Calculated properties

According to B3LYP, cadmium selenochromite spinel has a calculated E$_{gap}$ of 1.63 eV. Measurements on it find a band gap of 1.32 eV (spinel). At the DFT-PBEsol level, the (11-20) surface plane of MgSiO$_{3}$ (magnesium metasilicate) (R3c, rhombohedral) (9.8-Å-thick slab) shows an ionisation energy of 6.75 eV. According to DFT (LDA), a sheet of ordered MoS$_{1.5}$Se$_{0.5}$ (Pm, monoclinic) (2-layer) has a calculated E$_{g}$ (direct) of 1.397 eV. At the DFT-PBE level, the (10-11) surface of NaIn2 (P6/mmm) (13.8 Å film) shows an average nearest-neighbor distance of 3.123 Å, a distance between the top and bottom atomic planes of the slab of 11.46 Å and a smallest interatomic separation of 2.993 Å. At the DFT-PBEsol level, BiVLiNaO$_{6}$ (R3, rhombohedral) shows a formation energy referenced to the R3 phases of Li$_{2}$VBiO$_{6}$ and Na$_{2}$VBiO$_{6}$ of 1.993 meV/atom. According to r²SCAN+D3(BJ)+SOC, BiSbN$_{2}$F$_{2}$ (C2/c, monoclinic) (remark: doubtful: it includes the strain energy of another functional's geometry) has a heat of formation of -0.75 eV per atom. At the DFT-PBE level, titanium(IV) oxide(B) (C2/m, monoclinic) shows a heat of formation of -3.05 eV per atom. In the lab, TiO2 (tetragonal (γ)) shows a formation enthalpy of -944 kJ/mol (298 K). At the DFT-PBEsol level, a sheet of 6H-CdI2 (P-3m1) (4 layers) shows an ionisation energy of 6.25 eV. At the PET-OMat-S (machine-learned potential) level, GaAl$_{3}$SbAs$_{3}$ (R3m, rhombohedral) shows a v$_{L}$ (polycrystal) of 5.123 km/s, a transverse acoustic velocity v$_{T}$ in polycrystalline form of 2.970 km/s and a θ$_{D}$^el of 334.8 K. At the HSE06@PBE level, a sheet of α-germanium(II) selenide (3-layer) shows a calculated E$_{gap}$ of 1.38 eV. In the lab, GeSe (Pnma) shows a band gap of 1.26 eV (nanostructure, 4 layers, diffuse reflectance). At the DFT-PBE level, a neutral Cd vacancy ($\mathrm{V_{Cd}}$) in In$_{2}$CdPdLi$_{4}$ (R3m, rhombohedral) (simulation box of 32 atoms) shows an average outward breathing displacement of the defect's nearest neighbours of -0.030 Å and a largest displacement of a host atom of 0.181 Å. At the DFT-PBEsol level, Sb-site Se ($\mathrm{Se_{Sb}}$) (site 2 of 2) in Ga$_{3}$AsSb$_{2}$ (P3m1, trigonal) (1 out of 8) shows a ΔE$_{sub}$ of -0.18 eV.